First-principles data

r2SCAN+rVV10 run on SiP₂ (silicon diphosphide) in R3̄m finished: volume = 17.0 Å³ per atom; vs experiment: SiP2 (Pa-3): volume = 15.36 Å³/atom (diffraction)
HSEsol run on KAgSe in P63/mmc finished: volume = 26.6 Å³ per atom; vs experiment: KAgSe (P4/nmm): volume = 25.84 Å³/atom (diffraction)
r2SCAN+rVV10 run on rock-salt nickel oxide finished: volume = 8.9 Å³ per atom; vs experiment: volume = 9.12 Å³/atom (diffraction)
DFT-r2SCAN run on Ba3SiO3 in Cmcm finished: volume = 21.9 Å³ per atom